Simulation summary

Al$_2$In$_3$As$_3$P$_2$ in No. 160 by PET-OMat-S (machine-learned potential) -> compression modulus 58 GPa
HfSnO4 in F-43m by GW (G0W0 from LDA) -> calculated band gap 6.31 eV
TiAlO3 in R-3 by PBEsol -> E$_f$ -3.02 eV per atom
Ga$_3$InN$_4$ in No. 156 by PBE -> average volume per atom 12.8 Å³/atom
Sc2AlN3 in P-3m1 by WC -> calculated band gap 0.32 eV
WMoS2Se2 in P-6m2, +2% biaxial strain in the (0001) plane by PBE+D3(BJ) -> unit cell dimension a 3.279 angstrom, lattice constant c 12.33 angstrom, crystallographic density D$_x$ 7.262 g/cm3, average nearest-neighbor distance ⟨d$_{NN}$⟩ 2.483 angstrom, min. Mo–1NN distance 2.430 angstrom, longest Mo–neighbour distance in the first coordination sphere 2.430 angstrom
LuInO$_3$ in No. 156 by r²SCAN -> calculated minimum direct band gap 2.292 eV
WLi$_8$O$_6$ in No. 148, under biaxial strain of +3% in the (0001) plane, other dimensions fixed by MACE-MPA-0 (machine-learned potential) -> strain energy 12.36 meV atom⁻¹, mean in-plane stress (negative in compression) 6.790 GPa
orthorhombic perovskite TiBaO$_3$, [010] axis strained uniaxially by +1% by rigid-ion Morse (force field) (remark: doubtful) -> strain energy 0.910 meV atom⁻¹, axial stress under uniaxial loading (tensile positive) 2.248 GPa
Se in No. 152, under biaxial strain of -2.25% in the (0001) plane, other dimensions fixed by PBE+D3 -> calculated minimum direct band gap 0.530 eV [measured: unstrained Se (P3221): smallest direct gap 1.95 eV (at an unstated temperature)]
Hg$_4$CdS$_5$ in No. 160 by PBEsol -> E$_f$ -0.26 eV per atom
Pt$_2$SeTe$_3$ in No. 12 by PBEsol -> E$_f$ -0.40 eV per atom
InSc$_2$YN$_4$ in No. 119, (001) biaxial strain, ε = +2% by PBE -> wavenumber of the lowest-lying optical phonon at the Brillouin zone centre (negative if imaginary) 44.02 cm^-1
HfTiN2 in C2/m by vdW-DF-cx -> density of electronic states g(E) within roughly 0.2 eV on either side of the Fermi level 0.325 states/eV per atom
wurtzite AlSb in No. 186 by RPBE -> compression modulus 48 GPa [measured: AlSb (F-43m): bulk modulus 58.2 GPa]
Fe6PtCo in P4/mmm by PW91 -> density of electronic states g(E) within roughly 0.2 eV on either side of the Fermi level 0.657 states/eV per atom, spin polarisation in the vicinity of the Fermi level -32.71 %, highest spin moment of any atom 2.694 Bohr magnetons